Calculated properties

We ran r²SCAN on TlPd2Pt (P4/mmm, #123) ((001) plane strained biaxially by +1.6%, remaining dimensions unchanged) and found that its electronic density of states near the Fermi level (within about 0.2 eV) is 0.804 states/eV per atom, its mean Fermi velocity ⟨v_F⟩ is 3.564 10⁵ m/s, its elastic strain energy is 8.585 meV per atom and its average in-plane normal stress (+ tensile, − compressive) is 4.948 GPa. We ran HSE06+D3 on C6H9N3Te2 (P21, #4) and found that its mean atomic volume is 12.6 A^3/atom. When Ni2TaIn (P4/mmm, #123) is calculated with HSE, the calculated bandgap energy is 0.00 eV. We ran HSE on Lu3PdNi2 (P4/mmm) and found that its electronic density of states near the Fermi level (within about 0.2 eV) is 0.472 states/eV per atom. We ran r²SCAN on Pb4BaS5 (Immm, #71) and found that its mean atomic volume is 27.9 A^3/atom. We ran AM05 on GaTi4C2S (P-6m2, #187) and found that its electronic density of states near the Fermi level (within about 0.2 eV) is 0.290 states/eV per atom. We ran OFR2 on NiSn2P3 (Cm) (remark: doubtful: it includes the strain energy of another functional's geometry) and found that its heat of formation is -0.13 eV per atom. We ran r²SCAN on Sn8PdAgNi4 (C2/m, #12) (-3% biaxial strain parallel to (001)) and found that its electronic density of states near the Fermi level (within about 0.4 eV) is 0.323 states/eV per atom and its average in-plane normal stress (+ tensile, − compressive) is -5.386 GPa. When CuZr3P (Cmcm, #63) is calculated with GGA-PBEsol, the lowest zone-center optical phonon frequency (negative if imaginary) is 69.63 1/cm. When copper iron sulfide (CuFeS2) (I-4, #82) (+3% uniaxial deformation along [001]) is calculated with GGA-PBEsol, the lattice parameter along the a axis is 5.088 Å, the unit cell dimension c is 10.49 Å, the density ρ is 4.487 g cm⁻³, the average distance from each atom to its closest neighbor is 2.211 Å, the minimum first-shell distance around S is 2.196 Å and the d_max from S to its first coordination shell is 2.258 Å. In the lab, unstrained CuFeS2 (I-42d) shows a density of 4.2 g/cm³. We ran N12 on VBaSe2H (P4/mmm, #123) (remark: not the ground state; doubtful: it includes the strain energy of another functional's geometry) and found that its heat of formation is -0.73 eV per atom. We ran PET-OMat-S (machine-learned potential) on ytterbium niobate (YbNbO4) (I41/amd, #141) and found that its mean atomic volume is 14.4 A^3/atom. When Ba4CuAgAu2O8 (I4/mmm) (at 10 GPa) is calculated with GGA-PBEsol (remark: doubtful: the average over energy may be far from the value at the Fermi level itself, and can even change the other way), the electronic density of states near the Fermi level (within about 0.4 eV) is 0.559 states/eV per atom. When ZnIn2O4 (Cmcm) is calculated with r²SCAN, the onset of the high-absorption region (α ≥ 10/μm) is 3.192 eV, the power reflection coefficient at 589 nm is 15.79 %, the index of refraction n for 589 nm light is 2.312, the extinction coefficient at 589 nm is 0.108, the index of refraction n for 193 nm light is 2.278 and the extinction coefficient at 193 nm is 0.822. We ran HSE on cadmium ferrite (CdFe2O4) (Imma, #74) and found that its heat of formation is -1.48 eV per atom. Measurements on CdFe2O4 (Fd-3m) find a formation enthalpy of -1069.8 kJ/mol. We ran PBE0 on In5Ga2ScN8 (P3m1) and found that its calculated direct gap E_g,dir is 1.946 eV. When PtSn4-type Sn4Ir (-1.2% biaxial strain parallel to (010)) is calculated with GGA-PBEsol, the elastic strain energy is 3.457 meV per atom and the average in-plane normal stress (+ tensile, − compressive) is -2.014 GPa. We ran GGA-PBEsol on SnIn2Ti5 (I4/mmm, #139) and found that its mean atomic volume is 17.9 A^3/atom. When C18H10Cl2 (P-1, #2) (4 GPa) is calculated with HSE06+D3(BJ), the mean atomic volume is 8.7 A^3/atom. Experiment gives C18H10Cl2 (P-1) at ambient pressure a volume of 10.80 Å³/atom (293 K, diffraction). When indium disilicate (In2Si2O7) (C2/m, #12) is calculated with SevenNet-l3i5 (machine-learned potential), the heat of formation is -2.25 eV per atom. We ran TASK on LuYH2O2S2 (Pm, #6) and found that its electron effective mass is 1.38 m₀. We ran GGA-PBEsol on ordered MnAl0.5In0.5 (P4/mmm, #123) and found that its bulk modulus is 124 GPa. We ran HSE on Al3YB4O12 (R32, #155) (16 GPa) and found that its mean atomic volume is 8.4 A^3/atom. When Al3YB4O12 (R32) at ambient pressure is measured, the volume is 9.03 Å³/atom (diffraction). We ran GGA-PBEsol on Ni2PtWGe2 (P4mm, #99) and found that its electronic density of states near the Fermi level (within about 0.2 eV) is 0.700 states/eV per atom. We ran r²SCAN on Cu5AgTa2Ti2 (P4mm, #99) and found that its mean atomic volume is 14.6 A^3/atom. When sulphur hexafluoride (SF6) (Im-3m, #229) (6 GPa) is calculated with RS-DDH, the calculated bandgap energy is 13.26 eV. We ran PET-OMat-S (machine-learned potential) on Ga5Ru2Sr (Immm, #71) and found that its VRH shear modulus G is 23.79 GPa, its isotropic Young's modulus in the Voigt–Reuss–Hill (VRH) scheme is 63.12 GPa, its Voigt-Reuss-Hill Poisson ratio ν_VRH is 0.327, its longitudinal sound speed in the polycrystalline material is 3.667 km s⁻¹, its aggregate shear-wave velocity V_S is 1.859 km s⁻¹ and its Debye temperature (elastic) is 231.5 K. We ran r²SCAN on Al4GaAsSb4 (Imm2, #44) (2 GPa) and found that its harmonic average of the effective mass of holes over crystal directions is 0.197 m₀. When GaAl3P4S12Se4 (P1, #1) is calculated with GGA-PBEsol, the calculated bandgap energy is 1.76 eV. We ran GGA-PBEsol on TaRb2Br6 (Fm-3m, #225) and found that its Voigt-Reuss-Hill Poisson ratio ν_VRH is 0.273, its longitudinal sound speed in the polycrystalline material is 2.196 km s⁻¹, its aggregate shear-wave velocity V_S is 1.227 km s⁻¹ and its Debye temperature (elastic) is 128.5 K. We ran r²SCAN on Pt3Nb (Pm-3m, #221) (+0.75% uniaxial deformation along [001]) and found that its density ρ is 17.91 g cm⁻³, its average distance from each atom to its closest neighbor is 2.802 Å, its minimum first-shell distance around Nb is 2.802 Å, its d_max from Nb to its first coordination shell is 2.817 Å and its mean lateral strain ε_lat is -0.279 %. When PbMn3Ge2 (P6/mmm, #191) is calculated with SevenNet-0 (machine-learned potential), the heat of formation is 0.03 eV per atom.